rutile WO2
functional: PBE
density ρ: 10.56 g cm⁻³
mean nearest-neighbour (NN) spacing: 1.987 angstrom
unit cell dimension a: 5.005 angstrom
lattice parameter c: 2.710 angstrom
average nearest-neighbor distance at the 6-coordinate W site: 2.036 angstrom
lab value: WO2 (δ, P21/c): density = 10.82 g/cm³ (theoretical (X-ray) density)

GeSi5C2 in R3m, -1% biaxial strain in the (0001) plane
functional: LDA
electronic density of states near the Fermi level (within about 0.2 eV): 0.257 states/eV per atom

zinc-blende CdTe in F-43m, on the lattice of HgTe
functional: LDA
bulk modulus B: 44 GPa
lab value: unstrained CdTe (F-43m): bulk modulus = 42.4 GPa

HgSiAsBi in R3m
functional: PBE
electronic density of states near the Fermi level (within about 0.2 eV): 0.583 states/eV per atom
average band velocity magnitude at EF: 3.328 10⁵ m/s

α-CsSnI3, -1.2% uniaxial strain along [111]
functional: PBEsol
remark: doubtful: the gap is so narrow that the bands may be crossed or inverted
theoretical bandgap: 0.11 eV

CuBiBr4 in R-3m
functional: PBE+D3(BJ)
conduction-band effective mass: 0.47 m0

ZrTi3Si4 in Pm, -1% biaxial strain in the (001) plane
functional: PBE
electronic density of states near the Fermi level (within about 0.2 eV): 0.320 states/eV per atom
strain energy per atom: 2.871 meV/atom
direction-averaged in-plane stress σip (positive for tension): -2.771 GPa

ScBi2AlO6 in Imm2
functional: PBE
conduction-band effective mass: 0.67 m0

AuCu2Co in F-43m
functional: rVV10
V/N: 13.8 Å³/atom

Ti2Sn2S7Se in P3m1, -1.2% uniaxial strain along [1-100]
functional: LDA
strain energy per atom: 1.312 meV/atom
uniaxial stress σ (positive in tension): -1.721 GPa

MnFe3 in P4/mmm
functional: PW91
total magnetic moment per atom: 1.77 μ_B/atom

Zr2PtNiSi4 in Pm
functional: SevenNet-l3i5 (machine-learned potential)
remark: without LO-TO splitting
highest Γ-point phonon frequency: 391 1/cm

SiPCl in P1, +1.6% uniaxial strain along [001], other dimensions held
functional: r2SCAN+D3(BJ)
mean nearest-neighbour (NN) spacing: 2.078 angstrom
d_min(Si–first shell): 2.051 angstrom
largest Si–ligand distance in the first coordination shell: 2.149 angstrom

MnCoC2O6 in R-3
functional: PET-OMat-S (machine-learned potential)
V/N: 10.2 Å³/atom

W2S3Se, sheet, +1.5% uniaxial strain along a shortest lattice vector
functional: PBE0@PBE
theoretical bandgap: 3.02 eV

Ti4CN3 in Cmmm, -0.8% biaxial strain in the (010) plane
functional: PET-OMat-S (machine-learned potential)
strain energy per atom: 2.331 meV/atom
direction-averaged in-plane stress σip (positive for tension): -4.909 GPa

Cs2AuO4 in I4/mmm
functional: PBE
V/N: 19.8 Å³/atom

Sr2OsGeO6 in Fm-3m
functional: PBE
V/N: 12.1 Å³/atom

GaAlBN3 in P3m1, at 3 GPa
functional: r2SCAN
conduction-band effective mass: 0.40 m0

ScAlB2N4 in P3m1
functional: SevenNet-0 (machine-learned potential)
C11: 257.5 GPa
C12: 173.1 GPa
C13: 133.4 GPa
C33: 517.5 GPa
C44: -185.4 GPa

Li2Ag3 in I4/mmm, +2.4% biaxial strain in the (001) plane
functional: PBEsol
remark: doubtful: the k-mesh, or the interpolation on it, may be too coarse
electronic density of states near the Fermi level (within about 0.2 eV): 0.283 states/eV per atom

inverse spinel MgGa2O4 in Imma
functional: PBEsol
largest Mg–ligand distance in the first coordination shell: 2.062 angstrom

Nb2W2S7Se in P3m1, +1.5% uniaxial strain along [1-100]
functional: rev-vdW-DF2
remark: doubtful
electronic density of states near the Fermi level (within about 0.4 eV): 0.364 states/eV per atom

GaTaC2 in P6_3mc, on the lattice of GaVC2
functional: PBE
conduction-band effective mass: 0.55 m0

Sn3SeTe2 in P-3m1, at 1 GPa
functional: PBE
V/N: 30.2 Å³/atom

Y2BiP3 in P-6m2
functional: PET-MAD-S 1.6 (machine-learned potential)
enthalpy of formation: -1.00 eV atom⁻¹

NbMoGa10 in R-3
functional: SevenNet-0 (machine-learned potential)
V/N: 16.5 Å³/atom

Pd3Ge in Pm-3m
functional: LDA
remark: doubtful
electronic density of states near the Fermi level (within about 0.2 eV): 0.261 states/eV per atom

HfWO5 in Pmn2_1, +1% biaxial strain in the (010) plane, other dimensions held
functional: PET-MAD-S 1.6 (machine-learned potential)
strain energy per atom: 3.496 meV/atom
direction-averaged in-plane stress σip (positive for tension): 3.789 GPa

Ga2NbSbO8 in Cm, on the lattice of Al2NbSbO8
functional: r2SCAN
theoretical Eg (direct): 4.010 eV

PbSi7C8 in P3m1, +1.5% uniaxial strain along [0001]
functional: GFN1-xTB (tight binding)
theoretical bandgap: 1.43 eV

CoPd3Si8 in Cmmm
functional: PET-OMat-S (machine-learned potential)
V/N: 15.3 Å³/atom